Q: What does r2SCAN+rVV10 give for AuCl₃K (C2/m)?
A: The total magnetic moment per atom is 0.00 μ_B/atom.

Task: estimate the DFT-r2SCAN result for YGeB (I4<sub>1</sub>md, no. 109).
Answer: total magnetic moment per atom 0.00 μ_B/atom

Task: estimate the DFT-r2SCAN result for CsAlF<sub>3</sub> (Fm-3m, no. 225).
Answer: total magnetic moment per atom 0.00 μ_B/atom

Q: What does DFT-PBE give for La<sub>5</sub>Sn<sub>3</sub>I (P6<sub>3</sub>/mcm, no. 193)?
A: The total magnetic moment per atom is 0.19 μ_B/atom.

Task: estimate the DFT-r2SCAN result for Rb<sub>2</sub>In<sub>2</sub>H<sub>3</sub> (C2/m, no. 12).
Answer: total magnetic moment per atom 0.00 μ_B/atom

Task: estimate the r2SCAN+D4 result for CH2SCl4 (P-1).
Answer: total magnetic moment per atom 0.00 μ_B/atom

Task: estimate the DFT-PBEsol result for MgV4C4 (I4/m).
Answer: total magnetic moment per atom 0.00 μ_B/atom

Task: estimate the r2SCAN+rVV10 result for BaTaSe3 (P63/mmc).
Answer: total magnetic moment per atom 0.00 μ_B/atom

Q: What does DFT-r2SCAN give for Sc3GeB (Cmmm)?
A: The total magnetic moment per atom is 0.00 μ_B/atom.

Task: estimate the DFT-r2SCAN result for KWSbO<sub>6</sub> (Cmc2<sub>1</sub>, no. 36).
Answer: total magnetic moment per atom 0.00 μ_B/atom

Task: estimate the r2SCAN+rVV10 result for TlCdSbTe<sub>3</sub> (Cc, no. 9).
Answer: total magnetic moment per atom 0.00 μ_B/atom

Q: What does DFT-r2SCAN give for Na<sub>2</sub>LiSn (Fm-3m, no. 225)?
A: The total magnetic moment per atom is 0.00 μ_B/atom.

Q: What does r2SCAN0 give for KH<sub>2</sub>PO<sub>3</sub>S (Cm, no. 8)?
A: The total magnetic moment per atom is 0.00 μ_B/atom.

Task: estimate the DFT-r2SCAN result for CaLu<sub>4</sub>Au<sub>5</sub> (Cmcm, no. 63).
Answer: total magnetic moment per atom 0.00 μ_B/atom

Task: estimate the DFT-r2SCAN result for Al2GeO4(OH)2 (C2/c).
Answer: total magnetic moment per atom 0.00 μ_B/atom

Task: estimate the r2SCAN+rVV10 result for LiLa<sub>2</sub>SbN<sub>4</sub> (I-4, no. 82).
Answer: total magnetic moment per atom 0.00 μ_B/atom

Q: What does DFT-r2SCAN give for Li<sub>5</sub>Ni<sub>2</sub>NbO<sub>8</sub> (P2, no. 3)?
A: The total magnetic moment per atom is 0.00 μ_B/atom.

Q: What does DFT-r2SCAN give for KPdCl<sub>3</sub> (Cmcm, no. 63)?
A: The total magnetic moment per atom is 0.00 μ_B/atom.

Q: What does r2SCAN+U give for SrAcMnFeO<sub>6</sub> (P4/nmm, no. 129)?
A: The total magnetic moment per atom is 0.80 μ_B/atom.

Q: What does DFT-r2SCAN give for cubic LaMn<sub>7</sub>O<sub>12</sub>?
A: The total magnetic moment per atom is 1.40 μ_B/atom.
As measured, LaMn7O12 (C2/m) has a net moment of 0.2 μB/atom (a remanent moment, at a low temperature, by magnetisation measurements, on a polycrystal).

Q: What does r2SCAN+U+rVV10 give for CrTi3O6 (Ia-3)?
A: The total magnetic moment per atom is 0.60 μ_B/atom.

Task: estimate the r2SCAN+rVV10 result for KThCl<sub>3</sub>F<sub>2</sub> (Pnma, no. 62).
Answer: total magnetic moment per atom 0.00 μ_B/atom

Q: What does DFT-r2SCAN give for K<sub>3</sub>CrMn<sub>2</sub>P<sub>3</sub> (C2/m, no. 12)?
A: The total magnetic moment per atom is 0.00 μ_B/atom.

Q: What does DFT-r2SCAN give for Ba<sub>2</sub>NbN<sub>3</sub> (Cmc2<sub>1</sub>, no. 36)?
A: The total magnetic moment per atom is 0.00 μ_B/atom.

Task: estimate the DFT-r2SCAN result for Na<sub>2</sub>CaCdSb<sub>2</sub> (Pmc2<sub>1</sub>, no. 26).
Answer: total magnetic moment per atom 0.00 μ_B/atom

Task: estimate the r2SCAN+U result for CoF<sub>2</sub> (P-31m, no. 162).
Answer: total magnetic moment per atom 0.33 μ_B/atom

Task: estimate the r2SCAN+U result for Na3CoCl6 (R-3).
Answer: total magnetic moment per atom 0.00 μ_B/atom

Q: What does DFT-r2SCAN give for La<sub>2</sub>ScGe<sub>2</sub> (P4/mbm, no. 127)?
A: The total magnetic moment per atom is 0.11 μ_B/atom.

Task: estimate the DFT-r2SCAN result for BaMnCoP2 (P4/nmm).
Answer: total magnetic moment per atom 0.00 μ_B/atom

Task: estimate the DFT-r2SCAN result for Mn8Co3Ni3Pt2 (Pm-3m).
Answer: total magnetic moment per atom 2.31 μ_B/atom

Q: What does DFT-PBEsol give for PaIr<sub>2</sub>Ga (P6<sub>3</sub>/mmc, no. 194)?
A: The total magnetic moment per atom is 0.00 μ_B/atom.

Q: What does DFT-r2SCAN give for Sc<sub>9</sub>Ir<sub>4</sub>Ge (P6<sub>3</sub>/mmc, no. 194) (remark: the magnetic order is undecided)?
A: The total magnetic moment per atom is 0.11 μ_B/atom.